Simulation summary

According to DFT-LDA, CaCN2 (R-3m) has a calculated lowest direct band-gap energy E_dir of 4.193 eV. At the HSE06@PBE level, fluorite-type strontium dichloride ((001) biaxial strain, ε∥ = +3%, ε⊥ = 0) shows a calculated lowest direct band-gap energy E_dir of 6.650 eV. When unstrained SrCl2 (Fm-3m) is measured, the band gap is 7.5 eV (Cl K and L2). At the DFT (PBE) level, ordered Si0.5Ge0.5 (Pmma) ((001) biaxial strain, ε∥ = -1.5%, ε⊥ = 0) shows a calculated lowest direct band-gap energy E_dir of 0.601 eV. According to DFT (PBEsol), RuNbSb (F-43m) (cell parameters taken from NbFeSb) has a calculated lowest direct band-gap energy E_dir of 1.326 eV. At the PBE0@PBE level, antifluorite disodium selenide ((111) biaxial strain, ε∥ = +1%, ε⊥ = 0) shows a calculated lowest direct band-gap energy E_dir of 3.568 eV. According to DFT (PBEsol), chalcopyrite silver aluminum ditelluride has a calculated lowest direct band-gap energy E_dir of 1.095 eV. Experiment gives it a band gap of 2.27 eV (chalcopyrite, direct). According to r2SCAN meta-GGA, Na2Te (Fm-3m) has a calculated lowest direct band-gap energy E_dir of 2.668 eV. According to PBE0@PBE, rhombohedral yttrium oxide fluoride has a calculated lowest direct band-gap energy E_dir of 7.591 eV. Experiment gives it a band gap of 7.2 eV (powder). According to GW (G0W0@LDA), B3 aluminium arsenide ((110) biaxial strain, ε = +1.5%) has a calculated lowest direct band-gap energy E_dir of 2.215 eV. In experiments on unstrained AlAs (zincblende, F-43m), the smallest direct gap is 3.02 eV (300 K, earlier measurement quoted from literature). According to HSE06@PBE, GaYN2 (P3m1) ((0001) biaxial strain, ε∥ = -3%, ε⊥ = 0) has a calculated lowest direct band-gap energy E_dir of 2.789 eV. According to HSE06@PBE, Ga2BP3 (P3m1) has a calculated lowest direct band-gap energy E_dir of 1.748 eV. At the DFT (PBEsol) level, Pb3STe2 (P-3m1) shows a calculated lowest direct band-gap energy E_dir of 0.521 eV. According to DFT (PBE), Zr2N2S (P-3m1) ((0001) biaxial strain, ε∥ = +3%, ε⊥ = 0) has a calculated lowest direct band-gap energy E_dir of 1.489 eV. According to DFT-LDA, AlGaIn2N4 (P-42m) has a calculated lowest direct band-gap energy E_dir of 0.950 eV. At the HSEsol level, rock-salt beryllium monoxide shows a calculated lowest direct band-gap energy E_dir of 10.61 eV. When BeO (P63mc) is measured, the band gap is 10.59 eV (ground-state structure, not zinc-blende; at Γ). At the DFT (PBEsol) level, 2H-germanium carbide shows a calculated lowest direct band-gap energy E_dir of 2.864 eV. According to DFT-LDA, wurtzite aluminium nitride (P6_3mc) ((0001) biaxial strain, ε∥ = +2%, ε⊥ = 0) has a calculated lowest direct band-gap energy E_dir of 3.697 eV. Experimentally, unstrained AlN (P63mc) has a band gap of 6.19 eV (7 K). At the DFT-LDA level, BN (F-43m) shows a calculated lowest direct band-gap energy E_dir of 8.723 eV. In the lab, BN (hexagonal (layered), P63/mmc) shows a smallest direct gap of 6.42 eV (film, 300 K, photocurrent excitation spectroscopy). According to DFT (PBE), CsCl-type caesium bromide has a calculated lowest direct band-gap energy E_dir of 4.270 eV. Measurements on CsBr (Pm-3m) find a band gap of 7.3 eV (CsCl type, mostly low-temperature values). At the PBE0 level, rock-salt barium monosulfide shows a calculated lowest direct band-gap energy E_dir of 3.903 eV. As measured, it has a smallest direct gap of 3.94 eV (NaCl structure, 2 K, at X). According to SCAN, ScInN2 (P4/mmm) (at 3 GPa) has a calculated lowest direct band-gap energy E_dir of 1.496 eV. At the HSE03 level, GaInPAs (P3m1) shows a calculated lowest direct band-gap energy E_dir of 0.982 eV. At the HSE06 hybrid DFT level, cubic boron monoarsenide ((001) biaxial strain, ε∥ = +2.25%, ε⊥ = 0) shows a calculated lowest direct band-gap energy E_dir of 3.877 eV. In the lab, unstrained BAs (F-43m) shows a smallest direct gap of 4.12 eV (298 K, ellipsometry). At the HSE06@PBE level, AlBN2 (P-4m2) ((001) biaxial strain, ε∥ = +4.5%, ε⊥ = 0) shows a calculated lowest direct band-gap energy E_dir of 4.230 eV. According to HSE06 hybrid DFT, NiTiSi (F-43m) (-1.2% axial strain in the [001] direction) has a calculated lowest direct band-gap energy E_dir of 1.733 eV. At the GW (G0W0@PBE) level, 2H-carborundum ((0001) biaxial strain, ε = +1%) shows a calculated lowest direct band-gap energy E_dir of 4.849 eV. In the lab, unstrained SiC (3C, F-43m) shows a smallest direct gap of 5.8 eV (X5v-X1c critical point transition, assigned with band calculation, reflectivity). At the r2SCAN meta-GGA level, HfSiC2 (P3m1) shows a calculated lowest direct band-gap energy E_dir of 1.654 eV. According to DFT-LDA, NaInO2 (R-3m) (+2.4% biaxial strain in the (0001) plane) has a calculated lowest direct band-gap energy E_dir of 2.056 eV. Experimentally, unstrained NaInO2 (R-3m) has a band gap of 3.85 eV (powder, diffuse reflectance). According to HSE06@PBE, Zn2SrAs2 (P-3m1) has a calculated lowest direct band-gap energy E_dir of 1.090 eV. At the HSE06 hybrid DFT level, PbGeSeTe (R3m) shows a calculated lowest direct band-gap energy E_dir of 0.797 eV. At the r2SCAN meta-GGA level, α-germanium(II) telluride (R3m) ((0001) biaxial strain, ε = -1%) shows a calculated lowest direct band-gap energy E_dir of 0.859 eV. At the GW (G0W0@PBE) level, GaAl3Sb4 (P-4m2) shows a calculated lowest direct band-gap energy E_dir of 1.464 eV.